crystal & space group & functional & result & lab value \\
\hline
cobalt diphosphide & P2$_1$/c, no. 14 & r²SCAN+rVV10 & lattice constant a 5.508 Å; lattice constant b 5.513 Å; lattice constant c 5.576 Å; cell angle β 114.43 degrees & a = 5.55, b = 5.54, c = 5.61 Å (powder, on the paper's own axes) \\
thallium mercury selenide (Tl$_2$Hg$_3$Se$_4$) & C2/c, no. 15 & GGA-PBEsol & lattice constant a 11.937 Å; lattice constant b 6.950 Å; lattice constant c 13.183 Å; cell angle β 116.78 degrees & - \\
CsCl-type thallium bromide & Pm$\bar{3}$m, no. 221 & r²SCAN+D4 & lattice constant a 3.991 Å & a = 3.97 Å (cubic) \\
magnesium chromite & Fd$\bar{3}$m, no. 227 & optB88-vdW & lattice constant a 8.361 Å & a = 8.333 Å (picrochromite, spinel, 299 K, X-ray diffraction) \\
arsenic triiodide & R$\bar{3}$, no. 148 & HSEsol & lattice constant a 7.176 Å; lattice constant c 20.708 Å & a = 7.18 Å (hR8) \\
PbO-type iron selenide & - & r²SCAN & lattice constant a 3.931 Å; lattice constant c 5.771 Å & a = 3.78 Å (tP4) \\
NaCl-type sodium hydride & - & optB88-vdW & lattice constant a 4.791 Å & a = 4.89 Å (rock salt) \\
Ba3ThSe7 & Imm2 & r²SCAN+D4 & lattice constant a 5.836 Å; lattice constant b 12.515 Å; lattice constant c 9.563 Å & - \\